Calculated properties

Q: What does rev-vdW-DF2 give for InOCl (space group Pmmn)?
A: The mass per unit volume is 4.64 g/cm3 and the ΔE vs. competing phases is -5 meV per atom.
In the lab, InOCl (Pmmn) shows a density of 4.64 g/cm³.

Q: What does HSEsol give for AlBr5Hg2 (space group C2221)?
A: The theoretical direct gap E_g^dir is 3.72 eV, the theoretical E_g (with SOC) is 3.62 eV, the mass per unit volume is 4.48 g/cm3 and the ΔE vs. competing phases is 6 meV per atom.

Q: What does r2SCAN+U+rVV10 give for the (10-1) CuO surface (space group P21/c)?
A: The surface formation energy is 1.50 J/m².

Q: What does r2SCAN+U give for Al2CuO4 (space group P4122)?
A: The average volume per atom is 9.4 A^3/atom.
In experiments on Al2CuO4 (Fd-3m), the volume is 9.40 Å³/atom (diffraction).

Task: estimate the r2SCAN+rVV10 result for La3Sb5Sc (space group P63/mcm).
Answer: ΔE_f -1.27 eV/atom

Q: What does r2SCAN give for the (011) MnP-type IrSi surface (space group Pnma)?
A: The adsorption energy of the undissociated H2O molecule with the r²SCAN meta-GGA is -0.73 eV.

Task: estimate the r2SCAN result for K2TeO4 (space group Pbcn).
Answer: mass per unit volume 4.01 g/cm3, ΔE vs. competing phases -83 meV per atom and cohesive energy per atom 3.75 eV/atom

Task: estimate the r2SCAN result for Au4Ba (space group P63/mmc).
Answer: average volume per atom 30.3 A^3/atom

Task: estimate the r2SCAN+rVV10 result for the (130) surface of B5AsP4 (space group I-4).
Answer: surface formation energy 2.33 J/m²

Q: What does r2SCAN+rVV10 give for the (40-41) surface of Be6CdH12 (space group R-3) (against: Si)?
A: The semilocal ionisation potential IP = E_vac − E_V is 5.14 eV and the CBM depth below vacuum (semi-local functional) is 2.31 eV.

Q: What does r2SCAN+rVV10 give for Cs4Ni2Te5S (space group P1)?
A: The magnetic moment per atom is 0.00 μ_B/atom.

Task: estimate the G0W0 from r2SCAN (with r2SCAN's spin-orbit coupling added) result for SrLaAlGeO6 (space group F-43m).
Answer: theoretical G0W0+SOC direct band gap 6.02 eV and lowest direct bandgap relative to the fundamental bandgap (one-shot GW with spin-orbit interaction) 0.00 eV

Task: estimate the HSE06 result for Ca7Cu8NiO16 (space group Amm2).
Answer: magnetic moment per atom 0.00 μ_B/atom

Q: What does HSE06 give for Mg2Al2Se5 (space group P-3m1)?
A: The theoretical energy band gap is 2.14 eV.

Task: estimate the r2SCAN, against HSE06's band edges result for interstitial hydrogen in Al2O6Sr3 (space group I4/mmm).
Answer: donor level below the CBM 2.09 eV, deepest defect transition level, from the nearer of the VBM and CBM 1.56 eV, acceptor energy level E_A measured from the top of the valence band 1.56 eV and defect formation energy of interstitial hydrogen in the +1 charge state for E_F at the top of the valence band -0.50 eV

Q: What does r2SCAN give for the (210) HfMgPtZn surface (space group F-43m)?
A: The surface formation energy is 1.54 J/m².

Task: estimate the r2SCAN result for the (10-10) AlOsRu6Ti6 surface (space group R-3m).
Answer: workfunction 3.86 eV

Task: estimate the r2SCAN+rVV10 result for Bi14PdBr16 (space group P-1).
Answer: magnetic moment per atom 0.00 μ_B/atom

Task: estimate the G0W0 from r2SCAN, before the exciton result for Sr3CaSe4 (space group Cmmm).
Answer: theoretical G0W0 band gap without excitonic effects 3.97 eV

Task: estimate the r2SCAN result for AlB2-type B2Mg.
Answer: average volume per atom 9.6 A^3/atom
Experimentally, it has a volume of 9.68 Å³/atom (diffraction).

Q: What does r2SCAN+rVV10 give for a neutral iodine-site vacancy in CoEr3I3 (space group P21/m) (remark: 4f moments left out)?
A: The total magnetic moment difference (cell with one vacancy minus perfect cell) is 0.69 μB.

Task: estimate the r2SCAN result for RuB2 (space group R-3m).
Answer: compression modulus 309 GPa
When RuB2 (Pmmn) is measured, the bulk modulus is 281 GPa (X-ray diffraction under pressure).

Q: What does r2SCAN+rVV10 give for As2Ge12HgSn2 (space group P-3m1)?
A: The weighted surface energy of the Wulff shape is 0.53 J/m², the Wulff area fraction of the main facet family is 63 %, the equilibrium morphology flatness is 3.16, the elongation of the crystal's equilibrium form is 1 and the formation energy of a 5 nm nanoparticle is 0.144 eV/atom.

Task: estimate the r2SCAN result for C7Nb2Ti6 (space group P4332).
Answer: ΔE_f -0.94 eV/atom